Calculated properties

Crystal  Space group  Case  Method  Volume [A^3/atom]  measured
NbMo3O8  #1  -  r²SCAN  11.2  -
Bi2GeO5  #36  -  HSE  14.9  volume 14.46 Å³/atom (diffraction)
Na2LiYBi2  #115  -  r2SCAN+rVV10  31.5  -
Ho5Tl3  #15  -  r²SCAN  28.4  -
CsInBr3  #14  -  r2SCAN+rVV10  36.9  -
iron(II) sulphate  #63  -  GGA-PBEsol  11.1  FeSO4 (Pnma): volume 11.81 Å³/atom (293 K, diffraction)
NH4PBr4  P21  -  r2SCAN+D4  22.4  -
La3SnC  Pm-3m  -  r²SCAN  28.5  -
potassium metaplumbate  #36  -  GGA-PBE  19.5  K2PbO3 (P63/mcm): volume 15.87 Å³/atom (diffraction)
FeTiN2  #166  treated as non-magnetic  r2SCAN+rVV10  8.5  -
Tb7OsPt  #9  -  r²SCAN  28.1  -
YCo2  Cmcm  -  GGA-PBE  16.5  YCo2 (Fd-3m): volume 15.65 Å³/atom (diffraction)
V4NiB4H  #44  -  r²SCAN  8.5  -
BeMoN2  P63/mmc  -  r²SCAN  8.3  -
KPdZr2Te6  #148  -  r2SCAN+rVV10  35.2  -
NiAlB  #62  -  GGA-PBE  10.0  -